Computed values

Crystal, Space group, Case, Functional, Remark, Result, experimental value
orthorhombic Sr₂CaF₆, "Immm, orthorhombic", -, "a hybrid's calculation of manganese's light (HSE06 ΔSCF on r²SCAN+U's structure, scaled to measurement)", -, luminescence energy of divalent manganese 2.42 eV, -
orthorhombic Sr₂Pd₂Al, "Fdd2, orthorhombic", -, r2SCAN, -, average volume per atom 24.7 A^3/atom, "volume 24.52 Å³/atom (293 K, diffraction)"
(NH4)6Tl3Mg8RuF27, R-3, -, HSE06, -, theoretical direct band gap 4.24 eV; theoretical band gap in the presence of spin-orbit coupling 4.05 eV; crystallographic density Dx 4.10 g/cm3; energy relative to the most stable decomposition products 41 meV per atom, -
cubic MoTc₂Be, "Fm3̄m, cubic", interstitial H atom, r2SCAN, -, Eb of one added H atom -0.22 eV; ΔV_rel(H_i) 2.4 Å3; net cell magnetic moment change ΔM for one added H atom 0.00 Bohr magnetons, -
tetragonal TiW₂MnFe₅Al₃, "I4̄m2, tetragonal", "(102) facet, without spin polarization", r2SCAN, may be polar, surface energy σ 3.75 J m⁻², -
rhombohedral Ga₂Mo₃O₁₂, "R3̄, rhombohedral", -, r2SCAN, -, crystallographic density Dx 3.71 g/cm3; energy relative to the most stable decomposition products -5 meV per atom; energy of cohesion 5.41 eV atom⁻¹, -
monoclinic Nb₂₉Se₆S₄, "C2/m, monoclinic", -, r2SCAN, -, equilibrium crystal shape (ECS) elongation 1.23; flatness of the equilibrium crystal habit 3.54; percentage area of the main crystallographic form in the equilibrium habit 65 %; Wulff-shape surface energy Σγ_hkl A_hkl/ΣA_hkl 0.71 J m⁻²; formation energy at a particle size of 5 nm -0.368 eV atom⁻¹; sphericity of the Wulff shape 0.67, -
monoclinic Ag₂Nb₃O₇F₃, "P2₁, monoclinic", -, r2SCAN, -, net spin moment 0.00 μ_B/atom, -